{"formula": "ordered Na2S0.5Se0.5", "sg": "P4/mmm", "case": "(101)-oriented surface, 7.7 Å thick film", "xc": "SevenNet-l3i5 (machine-learned potential)", "surface formation energy [J/m2]": 0.19}
{"formula": "NiZr", "case": "(010) surface slab, ~15 Å thick, outermost Zr replaced by Hf", "xc": "GGA-PBEsol", "calculated E_gap [eV]": 0.00}
{"formula": "AlBN2", "sg": "P-6m2", "xc": "rVV10", "remark": "doubtful", "c-axis lattice parameter [angstrom]": 6.590}
{"formula": "CaCr2O4", "sg": "I41/amd", "case": "Pt at the Cr position, 1 in every 8 substituted", "xc": "DFT-LDA", "net spin magnetic moment per cell [μ_B]": 20, "largest atomic spin magnetic moment [μ_B]": 2.822}
{"formula": "AgLi2P", "sg": "P63/mmc", "case": "(0001)-oriented surface, 15.3 Å thick film", "xc": "GGA-PBEsol", "N(E) within ~0.2 eV of EF [states/eV per atom]": 0.075}
{"formula": "thortveitite-type O7Si2Y2", "case": "(110)-oriented surface, 16.1 Å thick film", "xc": "HSE03", "calculated minimum direct band gap [eV]": 5.610}
{"formula": "O3Os", "sg": "Pm-3m", "case": "H at the O position, 1 in every 24 substituted", "xc": "GGA-PBE", "remark": "doubtful", "substitutional energy [eV]": 2.42}
{"formula": "GeHfO8SiSn", "sg": "I-4m2", "xc": "MACE-MPA-0 (machine-learned potential)", "cell volume per atom [Å³/atom]": 11.4}
{"formula": "ordered SnS0.5Se1.5", "sg": "Pm", "case": "neutral Se interstitial, relative to the pure elements, supercell of 24 atoms", "xc": "PBE+D3", "remark": "doubtful: it includes the strain energy of another functional's geometry", "defect formation enthalpy ΔHf [eV]": 1.39}
{"formula": "Cd2OS", "sg": "P4/mmm", "xc": "r²SCAN", "compression modulus [GPa]": 103}
{"formula": "PtSi2Zr", "sg": "Pmn21", "xc": "PW91", "N(E) within ~0.2 eV of EF [states/eV per atom]": 0.274}
{"formula": "WZ AsIn", "xc": "PBEsol+D3", "cell volume per atom [Å³/atom]": 28.2, "observed": "AsIn (F-43m): volume = 27.79 Å³/atom (diffraction)"}
{"formula": "CdHf4Pd", "sg": "C2/m", "case": "(100)-oriented surface, 17.8 Å thick film", "xc": "GGA-PBEsol", "remark": "doubtful: it includes the strain energy of another functional's geometry", "surface formation energy [J/m2]": 3.01}
{"formula": "ordered Ni3Ge0.5Si0.5", "sg": "P4/mmm", "case": "neutral vacant Si site, 32-atom host supercell", "xc": "GGA-PBE", "remark": "doubtful", "N(E) within ~0.4 eV of EF [states/eV per atom]": 0.782, "degree of spin polarisation around EF [%]": -21.30}
{"formula": "Cd2MgSeTe2", "sg": "P3m1", "case": "neutral vacant Mg site, 24-atom host supercell", "xc": "GGA-PBE", "remark": "doubtful", "net spin magnetic moment per cell [μ_B]": 0.252, "largest atomic spin magnetic moment [μ_B]": 0.022}
{"formula": "ordered Ba0.25Sr0.75SnO3", "sg": "P-42m", "xc": "rigid-ion Morse (force field)", "remark": "doubtful: the cell and its end members may not have kept one structure", "SrSnO3–BaSnO3 mixing energy (I4/mcm endmembers as reference) [meV/atom]": 3.728}